First-principles data

compound	space group	system	method	remark	calculated lowest direct band-gap energy E_dir [eV]	lab value
Ba2SrS3 (barium strontium sulfide)	P-3m1	-	DD-RSH-CAM	-	4.111	-
anatase (TiO2)	-	uniaxial strain ε = +1.5% along [110]	LDA	-	2.294	unstrained TiO2 (anatase, I41/amd): smallest direct gap 3.5 eV
low cristobalite (SiO2)	-	biaxially strained by +1% in the (110) plane	DD-r2SCANH	-	10.48	unstrained SiO2 (P42/mnm): optical gap 8.75 eV (single crystal, 290 K, optical absorption threshold)
Pb2SeTe	Pmmn	-	SCAN	-	0.282	PbSe0.5Te0.5 (alloy, Fm-3m): band gap 0.3 eV (300 K, optical gap)
wurtzite-derived Mg2PN3	-	uniaxial strain ε = -0.5% along [001]	SOGGA11-X	-	8.055	-
CdZrSeO6	P312	-	r²SCAN	-	2.096	-
GaAl2N3 (gallium aluminum nitride)	P3m1	+2% (0001) biaxial strain, out-of-plane dimension fixed	mBJ	-	3.822	GaAl2N3 (alloy, P63mc): band gap 4.87 eV (film, optical transmittance and reflectance)
MgZnHg2S4 (magnesium zinc mercury sulfide)	I-42m	lattice fixed to that of MgCdHg2S4	WC	-	0.589	-
Ag2CdGeS4	I-4	-	HSE12	-	2.289	Ag2CdGeS4 (orthorhombic, Pna2_1, Pna21): band gap 2.32 eV
chalcopyrite InGaP2	I-42d	-	DD-RSH-CAM	-	1.879	InGaP2 (alloy, F-43m): band gap 1.9 eV (295 K)
GaAl3PAs3	Amm2	biaxially strained by +1.5% in the (001) plane	GLLB-SC	-	1.826	-
SrTiF6 (strontium titanium fluoride)	R-3m	biaxially strained by -0.75% in the (0001) plane	HISS	-	7.688	-
Cs3PS3	R3m	uniaxial strain ε = +1.5% along [1-100]	r2SCAN+D3(BJ)	-	2.863	-
Ca3Ta2O8 (calcium tantalum oxide)	R-3m	-	HSE06	-	5.699	-
InGaAl2N4 (indium gallium aluminum nitride)	Amm2	biaxially strained by -1% in the (001) plane	LDA	-	1.732	-
SiP	R-3m	biaxially strained by +2% in the (0001) plane	LDA	doubtful: the gap is so narrow that the bands may be crossed or inverted	1.332	unstrained SiP (Cmc21): band gap 1.71 eV